When alpha-Sn (space group Fd-3m) (under uniaxial strain of +1.6% in the [001] direction) is calculated with PET-OMAD-S (machine-learned potential), the volume per atom is 35 Å³/atom. Experiment gives unstrained Sn (Fd-3m) a volume of 34.19 Å³/atom (diffraction).
When AlN (under uniaxial strain of -0.75% in the [11-20] direction) is calculated with DFT-PBEsol, the volume per atom is 10 Å³/atom. As measured, unstrained AlN (P63mc) has a volume of 10.43 Å³/atom (diffraction).
We ran DFT-PBEsol on monoclinic ordered In0.4Ga0.6N (space group C2) (under uniaxial strain of -1% in the [010] direction) and found that its a-axis lattice constant is 10.45 Å, its cell parameter along the b axis is 4.650 Å, its lattice constant c is 7.402 Å, its D_calc is 6.591 g/cm3, its mean distance to the closest neighbouring atom is 1.989 Å and its minimum first-shell distance around Ga is 1.947 Å.
When orthorhombic Ti4V3MoN4 (space group Pmm2) ((010) in-plane biaxial strain of +3%) is calculated with DFT-PBEsol, the a-axis lattice constant is 4.044 Å, the cell parameter along the b axis is 4.132 Å, the lattice constant c is 8.776 Å, the D_calc is 5.620 g/cm3, the mean distance to the closest neighbouring atom is 2.000 Å and the minimum first-shell distance around N is 1.953 Å.
We ran DFT-PBEsol on monoclinic TiVO4 (space group P2_1/m) (under uniaxial strain of -3% in the [010] direction) and found that its largest local magnetic moment (spin contribution) is 0.648 Bohr magnetons, its strain energy per atom is 3.524 meV atom⁻¹ and its uniaxial stress σ (positive in tension) is -2.218 GPa.
When tetragonal LiCo4PBi2 (space group P4/mmm) is calculated with DFT-PBEsol (remark: doubtful), the spin polarization near EF is -12.82 % and the largest local magnetic moment (spin contribution) is 0.079 Bohr magnetons.
When monoclinic SnZnSi2O6 (space group C2/c) is calculated with DFT-PBEsol, the formation enthalpy is -2.2 eV atom⁻¹.
When tetragonal Mo3Fe3Ga2C2 (space group P-4m2) is calculated with RPBE, the calculated band-gap energy is 0.0 eV.
We ran DFT-PBE on orthorhombic Mn4CoGeC2 (space group Fmm2) and found that its a-axis lattice constant is 7.940 Å, its cell parameter along the b axis is 7.994 Å and its lattice constant c is 9.814 Å.
When GaAlP2 (space group P3m1) (+1.6% uniaxial strain along [0001]) is calculated with DFT-PBE, the volume per atom is 21 Å³/atom.
When a sheet of GaTe is calculated with DFT-r2SCAN (remark: without LO-TO splitting), the maximum zone-center phonon frequency (no LO-TO splitting) is 290 cm^-1.
When trigonal PbGe2Se3 (space group P-3m1) is calculated with MACE-MPA-0 (machine-learned potential), the volume per atom is 25 Å³/atom.
We ran SevenNet-0 (machine-learned potential) on monoclinic ordered LaGa0.5Al0.5O3 (space group C2/m) and found that its Voigt–Reuss–Hill shear modulus is 50.88 GPa, its Young's modulus (Voigt–Reuss–Hill average) is 138.4 GPa, its Voigt-Reuss-Hill Poisson ratio ν_VRH is 0.360, its isotropic aggregate VP is 5.891 km s⁻¹, its isotropic aggregate VS is 2.755 km s⁻¹ and its θD^el is 407.3 K.
We ran HSE06@PBE on TaNbO5 (space group Pm) and found that its calculated minimum direct band gap is 4.223 eV.
When InAl2Sb3 (space group P3m1) is calculated with DFT-PBE, the volume per atom is 32 Å³/atom.
When AgInClBr (space group Amm2) is calculated with optB88-vdW, the volume per atom is 28 Å³/atom.
We ran SevenNet-0 (machine-learned potential) on tetragonal TaIrCo2 (space group P4/mmm) and found that its lowest zone-center optical phonon frequency (negative if imaginary) is 49.15 cm^-1.
We ran MACE-MPA-0 (machine-learned potential) on orthorhombic KLaHf2O6 (space group Amm2) (remark: without LO-TO splitting) and found that its maximum zone-center phonon frequency (no LO-TO splitting) is 763 cm^-1.
We ran DFT-PBEsol on trigonal ordered Hg0.25Mg0.75S0.75Se0.25 (space group P3m1) and found that its volume per atom is 24 Å³/atom.
We ran DFT-PBEsol on WC-type NbN ((0001) in-plane biaxial strain of -1.5%) and found that its strain along the (0001) plane normal is 0.582 %.
We ran DFT-PBEsol on Co3NiSi8 (space group C2/m) (-2.4% uniaxial strain along [001]) and found that its density of states N(E) averaged over approximately EF ± 0.4 eV is 0.263 states/eV per atom, its strain energy per atom is 4.932 meV atom⁻¹ and its uniaxial stress σ (positive in tension) is -5.340 GPa.
We ran DFT-PBEsol on rhombohedral ordered PbZr0.5Ti0.5O3 (space group R3m) (ε = -3% along [0001], all other strain components zero) and found that its mean distance to the closest neighbouring atom is 2.057 Å, its minimum first-shell distance around Pb is 2.464 Å and its largest Pb–ligand distance in the first coordination shell is 2.510 Å.
We ran MACE-MPA-0 (machine-learned potential) on tetragonal Li5TiNAs2 (space group P4/mmm) and found that its bulk modulus K is 48 GPa.
When Pd is calculated with DFT (LDA), the volume per atom is 14 Å³/atom. In experiments on it, the volume is 14.71 Å³/atom (diffraction).